Calculated properties

According to DFT-PBEsol, ordered Ga₀.₅Al₀.₅N in P3m1, No. 156 ((0001) in-plane biaxial strain of +3%, no out-of-plane cell relaxation) has an effective mass of electrons of 0.21 m_0.

At the DFT-PBEsol level, RbSr2AsBr2 in P-6m2 shows an effective mass of electrons of 0.21 m_0.

At the r²SCAN+rVV10 level, Pb3HfZr2O9 in P3m1 shows an effective mass of electrons of 0.36 m_0.

According to DFT (LDA), zinc-blende CdSe has an effective mass of electrons of 0.04 m_0. In the lab, CdSe (F-43m) shows an electron mass of 0.119 m_e (film, doped, 10.5 nm, 4.2 K, cyclotron resonance).